First-principles data

crystal; symmetry; experiment; method; cell volume per atom [Å^3/atom]
B2 HfRu; Pm-3m; volume 16.90 Å³/atom (diffraction); PBE0; 17
CsInCl3; I4/m; -; PBEsol; 31
Pb2V2O5(SeO3)2; P-1; volume 14.04 Å³/atom (293 K, diffraction); B3LYP; 15
AlB2-type CrB2; P6/mmm; volume 7.82 Å³/atom (diffraction); PBE; 8
Ba3Gd2P4S16; Pbcn; volume 24.87 Å³/atom (293 K, diffraction); HSE06+D3; 24
Hg3AsS4Cl; P63mc; -; revPBE+D3; 23
chalcopyrite silver aluminum ditelluride; -; volume 29.31 Å³/atom (diffraction); r2SCAN-L; 31
Tl2Hg3S4; C2/c; volume 25.07 Å³/atom (293 K, diffraction); PBEsol; 25